{"compound": "TaNi2YO6", "space_group": "R3", "method": "PBEsol+U", "calculated band gap [eV]": 3.56}
{"compound": "HP1-SiS2", "space_group": "P21/c", "system": "-1.2% uniaxial strain along [001]", "experiment": "unstrained SiS2 (Ibam): density 2020 kg/m³ (298 K)", "method": "HSE06+D3", "lattice parameter a [Å]": 6.346, "b-axis length [Å]": 7.963, "unit cell dimension c [Å]": 5.793, "mass per unit volume [g/cm3]": 2.145, "mean distance to the closest neighbouring atom [Å]": 2.122, "shortest bond length from Si to its first coordination sphere [Å]": 2.120}
{"compound": "NiCuRb2Cl6", "space_group": "P-3m1", "system": "+2% equibiaxial strain in (0001), other strain components zero", "method": "GGA-PBEsol", "magnetization M [μB per atom]": 0.20}
{"compound": "FeSeO", "space_group": "P21/c", "method": "SOGGA", "formation enthalpy [eV per atom]": -0.63}
{"compound": "VPtHfS6", "space_group": "P-31m", "method": "r2SCAN+D3(BJ)", "mean atomic volume [Å^3/atom]": 19.8}
{"compound": "Bi4CuPd3Sr2", "space_group": "P-4m2", "system": "-2.4% [100] uniaxial strain", "method": "HSE06", "remark": "doubtful", "energy difference ΔE with respect to the unstrained lattice [meV/atom]": 0.730}
{"compound": "Cd4CuPd5", "space_group": "P4/mmm", "system": "+4.5% [110] uniaxial strain, lateral dimensions fixed", "method": "r²SCAN", "density of states N(E) averaged over approximately EF ± 0.2 eV [states/eV per atom]": 0.287, "energy difference ΔE with respect to the unstrained lattice [meV/atom]": 18.51, "uniaxial stress (tension positive) [GPa]": 7.741}
{"compound": "Cu3Ag5", "space_group": "P2/m", "method": "r²SCAN", "density of states N(E) averaged over approximately EF ± 0.2 eV [states/eV per atom]": 0.298}
{"compound": "GaCo4", "space_group": "I4/m", "system": "AFM, alternating (001) planes", "method": "LDA", "density of states N(E) averaged over approximately EF ± 0.4 eV [states/eV per atom]": 1.710, "largest atomic spin magnetic moment [μ_B]": 0.000}
{"compound": "Hf3NbC2Si2", "space_group": "P3m1", "method": "LDA", "density of states N(E) averaged over approximately EF ± 0.4 eV [states/eV per atom]": 0.408}
{"compound": "Nb2RhIrBa2F2", "space_group": "P-4m2", "system": "keeping the Ba2IrRhSb2F2 lattice", "method": "rev-vdW-DF2", "density of states N(E) averaged over approximately EF ± 0.2 eV [states/eV per atom]": 1.087}
{"compound": "UMn2", "space_group": "Fd-3m", "method": "LDA", "magnetization M [μB per atom]": 0.40}
{"compound": "NbAl2BaO6", "space_group": "I-42m", "method": "r²SCAN", "mass per unit volume [g/cm3]": 5.974, "mean distance to the closest neighbouring atom [Å]": 2.017, "lattice parameter a [Å]": 5.246, "unit cell dimension c [Å]": 7.681, "Nb-site bond length averaged over the 4 nearest neighbours [Å]": 2.092}
{"compound": "Ni4Zr3", "space_group": "I4/mmm", "method": "EAM (force field)", "remark": "doubtful: it relaxed to a cell whose proportions differ from the given one's by over 8%", "B0 [GPa]": 129}
{"compound": "MnSc4CuSe8", "space_group": "R3m", "method": "PET-OMat-S (machine-learned potential)", "frequency of the lowest Γ-point optical mode (negative values denote imaginary frequencies) [cm⁻¹]": 55.81}
{"compound": "Ni2Pt4RuMnFe4", "space_group": "P4mm", "method": "r²SCAN", "density of states N(E) averaged over approximately EF ± 0.4 eV [states/eV per atom]": 0.683, "DOS spin polarization near EF [%]": -39.35, "largest atomic spin magnetic moment [μ_B]": 3.858}
{"compound": "BiCo2MgO6", "space_group": "R3", "system": "at 4 GPa", "method": "PET-OMat-S (machine-learned potential)", "mean atomic volume [Å^3/atom]": 10.1}
{"compound": "In2AgNaSe4", "space_group": "Aem2", "method": "PET-MAD-S 1.6 (machine-learned potential)", "transverse elastic wave velocity in the polycrystal [km/s]": 1.320, "θD^el [K]": 144.1}
{"compound": "Mg2SiS4", "space_group": "P-3m1", "system": "-1% [11-20] uniaxial strain", "method": "r²SCAN", "direction-averaged hole mass mh (harmonic mean) [m₀]": 1.621, "energy difference ΔE with respect to the unstrained lattice [meV/atom]": 0.431, "uniaxial stress (tension positive) [GPa]": -0.664}
{"compound": "Ag3P11", "space_group": "Cm", "system": "-3% biaxial strain in the (001) plane", "method": "mTASK", "direction-averaged hole mass mh (harmonic mean) [m₀]": 0.333}
{"compound": "Rb2Cu2TiS4", "space_group": "P42/mcm", "system": "+0.5% biaxial strain in the (001) plane", "method": "GGA-PBEsol", "remark": "doubtful", "direction-averaged hole mass mh (harmonic mean) [m₀]": 1.176}
{"compound": "B2 AuTi", "space_group": "Pm-3m", "system": "at 2.5 GPa", "experiment": "AuTi (orthorhombic Pmma) at ambient pressure: ordered moment 0.15 μB (for Ti, neutron diffraction)", "method": "GGA-PBEsol", "density of states N(E) averaged over approximately EF ± 0.2 eV [states/eV per atom]": 1.446, "Fermi velocity averaged over the Fermi surface [10⁵ m/s]": 2.782, "DOS spin polarization near EF [%]": 23.33, "largest atomic spin magnetic moment [μ_B]": 0.457}
{"compound": "PtNbTa", "space_group": "Fmmm", "method": "LDA", "remark": "doubtful: it includes the strain energy of another functional's geometry", "formation enthalpy [eV per atom]": -0.38}
{"compound": "In2Ga3Al3As8", "space_group": "P3m1", "system": "-1.6% biaxial strain in the (10-10) plane", "method": "r²SCAN", "mean atomic volume [Å^3/atom]": 23.7}
{"compound": "C2H7N3Se2", "space_group": "P-1", "method": "r²SCAN", "remark": "doubtful", "direction-averaged hole mass mh (harmonic mean) [m₀]": 2.763}
{"compound": "CdGaSbSe", "space_group": "R3m", "method": "rSCAN", "remark": "doubtful: it includes the strain energy of another functional's geometry", "formation enthalpy [eV per atom]": -0.48}
{"compound": "SnMgS2", "space_group": "P4/nmm", "system": "keeping the MgSnSe2 lattice", "method": "N12-SX", "remark": "doubtful", "absorption edge at α = 10 μm⁻¹ [eV]": 2.107, "imaginary part of the refractive index at 589 nm": 0.457}
{"compound": "rock-salt silver chloride", "experiment": "smallest direct gap 5.15 eV (single crystal, direct transition at zone centre)", "method": "HSE06@PBE", "calculated smallest valence-to-conduction band gap at the same k-point [eV]": 4.736}
{"compound": "SnIn2MgAs4", "space_group": "Aem2", "method": "AM05", "remark": "doubtful: it includes the strain energy of another functional's geometry", "ΔE vs. I-42m order [meV/atom]": 10.28}
{"compound": "PdCoFe4", "space_group": "P4/mmm", "method": "SevenNet-l3i5 (machine-learned potential)", "remark": "doubtful: it relaxed to a cell whose proportions differ from the given one's by over 8%", "Hill-averaged shear modulus GH [GPa]": 87.81, "E_Hill [GPa]": 235.3, "Poisson's ratio (Voigt–Reuss–Hill average)": 0.340, "longitudinal acoustic velocity (polycrystalline average) [km/s]": 6.397, "transverse elastic wave velocity in the polycrystal [km/s]": 3.150, "θD^el [K]": 457.9}
{"compound": "C15H10O2", "space_group": "P-1", "method": "evGW0@r2SCAN", "calculated band gap [eV]": 3.79}
{"compound": "SnCdSTe", "space_group": "P4/mmm", "method": "r²SCAN", "mean atomic volume [Å^3/atom]": 26.5}